First-principles data

| crystal | case | functional | remark | calculated largest energy gap near the Fermi level [eV] | experimental value |
|---|---|---|---|---|---|
| chalcopyrite CuAlTe<sub>2</sub> | Ag-for-Al substitution, x_Ag = 6.25% | hybrid DFT (HSE06) | doubtful: the k-mesh, or the interpolation on it, may be too coarse | 1.915 | undoped CuAlTe2 (I-42d): band gap 2.06 eV |